- tetragonal protactinium diantimonide (PaSb2) (space group #129): MACE-MPA-0 (machine-learned potential) frequency of the lowest Γ-point optical mode (negative values denote imaginary frequencies) 54.36 cm-1
- (010) monoclinic Sr2CN2Cl2 surface (space group #12), 4.2 Å slab: PBEsol surface energy σ 0.39 J m⁻²
- GeSb2Se2Te2, neutral Sb vacancy (next to 6 Te) in a sheet, 28-atom supercell, elemental reference states: PBEsol (remark: doubtful) formation energy 0.90 eV
- pyrite platinum diphosphide: PBEsol average volume per atom 15.4 Å3/atom; vs experimental value: volume = 15.40 Å³/atom (diffraction)
- monoclinic InPd3Au (space group #8): PBE density of electronic states g(E) within roughly 0.4 eV on either side of the Fermi level 0.590 states/eV per atom
- HfO2 (space group Pca21): PBEsol cell parameter a 5.223 angstrom, b 5.018 angstrom, c 5.041 angstrom, D_calc 10.58 g/cm³, mean NN distance 2.061 angstrom, shortest interatomic contact 2.033 angstrom; vs experimental value: HfO2 (phase not stated): density = 10.2 g/cm³
- monoclinic ordered MoSe0.5S1.5 (space group #8), nanosheet, N = 2 layers: PBE (remark: doubtful) ionization energy 4.89 eV
- Ni2SeS (space group P-6m2), (11-20) surface, 7.1 Å film: BLYP E_vac − E_F 4.62 eV